Simulation summary

BLYP predicts that YSc2InN (P4/mmm) has a V/N of 20.2 Å³/atom.

r2SCAN gives MgPb₃TeS₂Se (P1) (under an applied pressure of 0.5 GPa) a V/N of 27.3 Å³/atom.

PET-OMat-S (machine-learned potential) gives LiMgSc8Au2Zn4 (P2/m) a V/N of 19.8 Å³/atom.

HSE06 gives LuAgS2 (I41md) (at 1.5 GPa) a V/N of 20.9 Å³/atom.

MEAM (force field) predicts that V₂Pt₃ (Immm) (under an applied pressure of 6 GPa) has a V/N of 13.9 Å³/atom.

PET-OMat-S+D3(BJ) (machine-learned potential) predicts that C₂₀H₁₈F₂N₂O₄ (P1̄) (under an applied pressure of 0.5 GPa) (remark: doubtful) has a V/N of 8.6 Å³/atom.

PBEsol gives Ir₅Ni₂ (I4/mmm) (under an applied pressure of 2 GPa) a V/N of 13.0 Å³/atom.

CHGNet 0.3.0 (machine-learned potential) gives FeBi₆O₁₂ (R3̄) a V/N of 15.0 Å³/atom.

HSE06 predicts that rutile SnO₂ (P4₂/mnm) ((100)-plane biaxial strain: +1.5%) has a V/N of 12.1 Å³/atom. In experiments on unstrained SnO2 (P42/mnm), the volume is 11.97 Å³/atom (diffraction).

MACE-MPA-0 (machine-learned potential) gives W5Ge3 (I4/mcm) a V/N of 14.9 Å³/atom.

HSE06 predicts that Ba2HfZrF12 (C222) (+0.5% biaxial strain in the (100) plane) has a V/N of 15.1 Å³/atom.

PBEsol predicts that KCO₂H (Cmcm) ((100)-plane biaxial strain: -2%) has a V/N of 13.3 Å³/atom.

PET-OMat-S (machine-learned potential) predicts that HfPtMn (I4mm) has a V/N of 16.7 Å³/atom.

rVV10 gives AuInF₅ (P4/n) a V/N of 15.4 Å³/atom.

PBEsol predicts that Mg₂CdZnTe₄ (Cm) (-1.5% [001] uniaxial strain) has a V/N of 32.0 Å³/atom.

PBEsol predicts that KLiTlAs (R3m) has a V/N of 27.7 Å³/atom.